Computed values

Crystal	Symmetry	System	Theory	Result	observed
Ti2Pd2Au	Cmcm	(010) surface	r²SCAN	vacuum work function 4.36 eV	-
Pr2Ir3Al9(110)	Cmcm	-	r²SCAN	surface energy σ 1.70 J/m2	-
antiperovskite Co3InN	-	-	r²SCAN	shear modulus μ 106 GPa; Young's modulus of elasticity 272 GPa	-
TiVO3	R-3	-	r²SCAN	bulk modulus K 205 GPa	-
CuZnAlTe3	Cm	-	HSE	calculated bandgap 1.80 eV	-
TbPd2Si2	I4/mmm	-	RPBE	RPBE adsorption energy of H -0.25 eV	-
beta-gallium oxide	C2/m	-	r2SCANh	ΔEf -2.11 eV per atom	formation enthalpy -1079 kJ/mol
zinc tungstate	P2/c	-	HSE	phonon thermal conductivity along a at room temperature from the BTE with HSE06 force constants 3.58 W/mK; lattice thermal conductivity along the b axis at room temperature from the Boltzmann transport equation with HSE06 1.94 W/mK; HSE06 lattice thermal conductivity κ_lat in the c direction at room temperature from the phonon Boltzmann equation 5.44 W/mK; phonon mean-free-path at a normalised accumulated thermal conductivity of 0.5 at room temperature (Peierls–Boltzmann equation, HSE06) 8.2 nm; isotopically pure mean κL at room temperature (HSE06, BTE) 3.67 W/mK; τ_4ph⁻¹/τ_tot⁻¹ for heat-carrying phonons at room temperature (HSE06, Boltzmann equation) 11.2 %	thermal conductivity 3.17 W/(m K) (along b, 300 K, steady-state longitudinal heat flow), thermal conductivity 4.54 W/(m K) (along c, 300 K, steady-state longitudinal heat flow)
BaSrZrSnO6	F-43m	-	G0W0@r2SCAN, with spin-orbit coupling where it matters, at 300 K	n-type DOS effective mass md* at the G₀W₀ level 0.34 m₀	-
Ta6S	P-1	-	r2SCAN, from the optical spectrum	Drude plasma frequency 2.00 eV	-
InZr4N3	P6_3/mmc	-	r²SCAN	rms electron velocity at the Fermi level 3.63 10⁵ m/s; plasma frequency along the a axis 2.42 eV; plasma energy along the b direction 2.42 eV; ωp,c 2.56 eV	-
Sr3Nb4O12	Im-3m	bands: r2scan, kelvin: 600	r2SCAN+DMFT on the frontier bands at 600 K, paramagnetic	paramagnetic gap from DMFT on the frontier bands 0.0 eV; m*/m_band (DMFT on the frontier bands) 1.2	-
CsTlMnCl4	P4/nmm	-	r2SCAN+U+rVV10	bulk modulus K 27 GPa	-
tungsten	Im-3m	-	Ziman's formula (on r2SCAN's electron-phonon coupling, with PBEsol's spin-orbit correction)	temperature coefficient of the phonon-limited resistivity at room temperature (r2SCAN, with any spin-orbit correction) 0.369 % per K	-
MgPd4Pt	Cmmm	-	r²SCAN	bulk modulus K 171 GPa	-
LaIrGa6	P4/mmm	-	r²SCAN	rms electron velocity at the Fermi level 7.21 10⁵ m/s; plasma frequency along the a axis 5.22 eV; plasma energy along the b direction 5.22 eV; ωp,c 4.20 eV	-